Ca3N2 (R-3c): theory against experiment

Lattice constant a
- experiment: 6.199 Å
- calculated, PBEsol: 6.123 Å
- calculated, r2SCAN: 6.161 Å

Lattice constant c
- experiment: 16.63 Å
- calculated, r2SCAN: 16.51 Å
- calculated, PBEsol: 16.45 Å